Computed values

PBEsol predicts that ferroferric oxide (space group #227) (remark: not the ground state) has a magnetic moment of 0.86 μB/atom. Measurements on Fe3O4 (Fd-3m) find a saturation moment per atom of 0.586 μB (magnetite, 0 K). r2SCAN predicts that RuPtNi2Si4 (space group Pm) has a formation energy of -0.57 eV/atom. PET-OMAD-S (machine-learned potential) predicts that Pb4SnSe3Te2 (space group Cm) has a lowest optical phonon at the zone centre (negative if imaginary) of 26.57 cm⁻¹. PBEsol gives Sb2 Sr1 Zn2 (space group #164) (external pressure of 8 GPa) a volume of 23.2 Å³/atom. Experimentally, Sb2 Sr1 Zn2 (P-3m1) at ambient pressure has a volume of 27.06 Å³/atom (diffraction).